GGA-PBEsol gives monoclinic TiTaC2 (C2/m, monoclinic) (uniaxially strained by +0.75% along [001]) a volume of 10.5 Å³/atom.

In experiments on GaAlO3 (alloy, R-3c), the band gap is 6.45 eV (film, XPS energy-loss onset). GGA-PBE gives monoclinic GaAlO3 (P21, monoclinic) (+1.5% strain along [100], no Poisson relaxation) a calculated smallest valence-to-conduction band gap at the same k-point of 3.087 eV.

Experiment gives TiO2 (P42/mnm) a smallest direct gap of 3.2 eV (rutile). PBEsol0 gives rutile (titanium dioxide) a calculated smallest valence-to-conduction band gap at the same k-point of 4.041 eV.

PET-OMat-S (machine-learned potential) gives tetragonal ScInN2 (P4/mmm, tetragonal) a formation energy of -0.79 eV per atom.

In the lab, Si0.5Ge0.5 (diamond-type random alloy, Fd-3m) shows a highest zone-centre phonon of 490 cm⁻¹ (film, 300 K, Raman scattering). Tersoff (force field) gives SiGe (R-3m) (remark: without LO-TO splitting) a top zone-centre optical mode of 506 cm-1.

GGA-PBEsol gives orthorhombic BaIn2Al2 (Imm2, orthorhombic) (under biaxial strain of +3.6% in the (001) plane) a longest Al–X distance (X = first-shell neighbor) of 2.896 Å and an out-of-plane strain normal to (001) of -3.259 %.

rev-vdW-DF2 gives tetragonal Sr2ZrTiO6 (I4/m, tetragonal) a calculated energy band gap of 2.62 eV.

GGA-PBE predicts that GeSi3O8 (P-4) (remark: doubtful) has a hole effective mass (harmonic mean over directions) of 5.711 m_e.

PET-MAD-S 1.6 (machine-learned potential) predicts that rhombohedral Ge2BiSb3Te8 (R3m, rhombohedral) has a lowest optical phonon frequency at Γ (imaginary shown as negative) of 13.91 cm-1.

GGA-PBE gives Cr6BC3 (Amm2) a volume of 9.1 Å³/atom.

GGA-PBEsol predicts that monoclinic Mn2IrCu (C2/m, monoclinic) has a volume of 12.4 Å³/atom.

LDA gives orthorhombic SiCN2H5BrCl2 (Pmm2, orthorhombic) (pressure: 0.5 GPa) a hole effective mass (harmonic mean over directions) of 0.203 m_e.

WC predicts that cubic zirconium nitride (+3% strain along [111], no Poisson relaxation) has a N(E) within ~0.2 eV of EF of 0.335 states/eV per atom and an average electron speed at the Fermi level of 9.883 10⁵ m/s.

PET-MAD-S 1.6+D3(BJ) (machine-learned potential) predicts that trigonal MoSeTe (P3m1, trigonal) has a volume of 23.0 Å³/atom.

Experiment gives LaLuO3 (perovskite, Pnma) an optical gap of 5.6 eV. HSE06@PBE predicts that trigonal lanthanum lutetium oxide (P3m1, trigonal) has a calculated energy band gap of 6.09 eV.

HSE06@PBE predicts that cubic lithium hydride (Fm-3m, cubic) has a calculated smallest valence-to-conduction band gap at the same k-point of 3.983 eV.

PET-OMAD-S+D3(BJ) (machine-learned potential) predicts that monoclinic Sn3S2Se4 (C2/m, monoclinic) (under biaxial strain of +1.5% in the (100) plane) has a volume of 23.0 Å³/atom.

MACE-MPA-0 (machine-learned potential) gives L10 TiGa (P4/mmm) (+2.4% uniaxial strain along [001], other dimensions held) a ΔE vs. the undeformed cell of 4.994 meV per atom and a uniaxial stress (tension positive) of 4.173 GPa.

GGA-PBEsol gives rhombohedral W2Mo3 (R-3m, rhombohedral) (pressure: 10 GPa) a lattice constant a of 2.929 Å, a unit cell dimension c of 30.91 Å, a ρ of 14.22 g/cm³, a mean NN distance of 2.660 Å, a shortest W nearest-neighbour distance of 2.671 Å and a longest W–X distance (X = first-shell neighbor) of 2.929 Å.

r2SCAN+SOC predicts that monoclinic Hf2Ti5IrSi8 (Pm, monoclinic) has a N(E) within ~0.4 eV of EF of 0.450 states/eV per atom.

GGA-PBE gives Sr2HfTiO6 (I4/m) a ρ of 6.329 g/cm³, a mean NN distance of 2.123 Å, a lattice constant a of 5.670 Å, a unit cell dimension c of 8.121 Å and an average of the 6 shortest interatomic distances from the Ti site of 1.982 Å.

When PtSi (Pnma) at ambient pressure is measured, the volume is 14.79 Å³/atom (diffraction). GGA-PBEsol predicts that PtSi (F-43m) (at 12 GPa) has a volume of 18.0 Å³/atom.

HSE predicts that a 2D sheet of tungsten disulfide (in-plane εxx = εyy = -1%) has an ionization energy of 6.19 eV.

SevenNet-l3i5 (machine-learned potential) predicts that FeS (P4/nmm) (remark: doubtful: it includes the strain energy of another functional's geometry) has a relative energy E_rel (reference: P63/mmc structure) of -267.3 meV per atom.